{"compound": "MgCdWGeO6", "space_group": "R3", "method": "r²SCAN", "energy of formation [eV per atom]": -2.00}
{"compound": "silver arsenide (AgAs2)", "space_group": "#58", "method": "LDA (VWN)", "density of states within about 0.2 eV of the Fermi level [states/eV per atom]": 0.265}
{"compound": "YInB2N4", "space_group": "#8", "system": "at 10 GPa", "method": "HSE06@PBE", "computed smallest direct gap [eV]": 2.061}
{"compound": "manganese iron telluride (MnFeTe2)", "space_group": "#164", "method": "GGA-PBE", "remark": "doubtful", "density of states within about 0.2 eV of the Fermi level [states/eV per atom]": 0.467, "spin polarisation near the Fermi level [%]": 39.61}
{"compound": "La4Ti2VO12", "space_group": "P-1", "method": "PBE+U", "net moment [μB per atom]": 0.05}
{"compound": "AlBP2", "space_group": "#1", "system": "P1 order", "method": "PBE+D3", "energy of formation [eV per atom]": -0.31}
{"compound": "CoNi4Si10", "space_group": "Immm", "method": "GGA-PBEsol", "lattice constant a [Å]": 3.800, "lattice constant b [Å]": 5.340, "lattice constant c [Å]": 19.00, "density [g/cm³]": 4.951, "mean distance to the nearest neighbour [Å]": 2.306, "shortest distance from Si to its first shell of neighbours [Å]": 2.294}
{"compound": "WZ indium(III) phosphide", "method": "GGA-PBEsol", "elastic constant C33 [GPa]": 130.0, "elastic constant C44 [GPa]": 26.46, "Poisson's ratio (Hill average)": 0.293, "Vickers hardness (empirical estimate) [GPa]": 4.822, "longitudinal speed of sound in a polycrystal [km/s]": 4.785, "transverse speed of sound in a polycrystal [km/s]": 2.587, "measured": "InP (F-43m): longitudinal speed of sound = 5.13 km/s; InP (zincblende, F-43m): Poisson's ratio = 0.369 (single crystal, 300 K, stress and transverse strain within {111} plane, from measured elastic constants, ultrasonic wave velocities), Knoop hardness = 535 kgf/mm², or 5.25 GPa (300 K), transverse speed of sound = 3.1 km/s (300 K)"}
{"compound": "TaSiCSn", "space_group": "#25", "system": "at 10 GPa", "method": "SCAN", "density of states within about 0.2 eV of the Fermi level [states/eV per atom]": 0.479, "mean Fermi velocity [10⁵ m/s]": 4.324}
{"compound": "hafnium tin selenide (HfSnSe4)", "system": "2D sheet", "method": "GGA-PBEsol", "density of states within about 0.2 eV of the Fermi level [states/eV per atom]": 0.194}
{"compound": "Zr2Nb3C2N3", "space_group": "I4mm", "method": "GGA-PBE", "volume [Å³ per atom]": 11.6}
{"compound": "ordered Hg0.5Zn0.5Ga2S4", "space_group": "#5", "system": "at 1.5 GPa", "method": "r²SCAN", "hole mass (harmonic mean over directions) [m_e]": 0.484}
{"compound": "ordered In0.5Al0.5N", "space_group": "#187", "system": "at 8 GPa", "method": "r²SCAN", "lattice constant a [Å]": 3.520, "lattice constant c [Å]": 4.509, "density [g/cm³]": 5.828, "mean distance to the nearest neighbour [Å]": 2.032, "shortest distance from In to its first shell of neighbours [Å]": 2.032, "longest distance from In to its first shell of neighbours [Å]": 2.032}
{"compound": "zirconium oxide", "space_group": "#29", "system": "+2% biaxial strain in the (001) plane, other dimensions held", "method": "r²SCAN", "mean distance to the nearest neighbour [Å]": 2.082, "shortest distance from O to its first shell of neighbours [Å]": 2.058, "longest distance from O to its first shell of neighbours [Å]": 2.378}
{"compound": "zinc scandium aluminum oxide (Zn2ScAl3O8)", "space_group": "#166", "method": "SevenNet-0 (machine-learned potential)", "energy of formation [eV per atom]": -2.70}
{"compound": "Pb2AsI", "space_group": "Amm2", "system": "at 3 GPa", "method": "HSE06@PBE", "computed smallest direct gap [eV]": 0.575}
{"compound": "tetragonal bismuthyl bromide", "method": "DFT-LDA", "volume [Å³ per atom]": 19.8, "measured": "volume = 20.64 Å³/atom (diffraction)"}
{"compound": "hcp iridium", "system": "-1% biaxial strain in the (0001) plane", "method": "GGA-PBEsol", "density of states within about 0.2 eV of the Fermi level [states/eV per atom]": 1.114, "energy relative to the unstrained cell [meV/atom]": 6.213, "mean in-plane stress, positive in tension [GPa]": -7.073}
{"compound": "cadmium tin arsenide", "space_group": "#166", "method": "SevenNet-l3i5 (machine-learned potential)", "elastic Debye temperature [K]": 201.6, "measured": "CdSnAs2 (I-42d): Debye temperature = 234.4 K (T to 0 K)"}
{"compound": "PbZrO2Se", "space_group": "#123", "system": "on the lattice of BaZrO2Se", "method": "GGA-PBEsol", "mean distance to the nearest neighbour [Å]": 2.413, "mean distance from the Pb site to its 12 nearest neighbours [Å]": 3.273}
{"compound": "PbZnSSe", "space_group": "#25", "method": "GGA-PBE", "volume [Å³ per atom]": 29.3}
{"compound": "vanadium cobalt silicide (V4Co11Si5)", "space_group": "#166", "method": "GGA-PBE", "volume [Å³ per atom]": 11.3}
{"compound": "intermetallic Fe2Pt3PdNi2", "space_group": "#25", "system": "-0.8% uniaxial strain along [001]", "method": "DFT-LDA", "net moment [μB per atom]": 1.12}
{"compound": "zirconium oxysulfide", "space_group": "#198", "method": "GGA-PBE", "mean electron mass [electron masses]": 0.96}